At the HSE06 level, Zn3LaP3 (R3m, No. 160) shows a theoretical VBM–CBM gap of 0.61 eV. Experiment gives Zn3LaP3 (hexagonal ScAl3C3-type, P63/mmc) a band gap of 0.4 eV (powder, UV-Vis diffuse reflectance).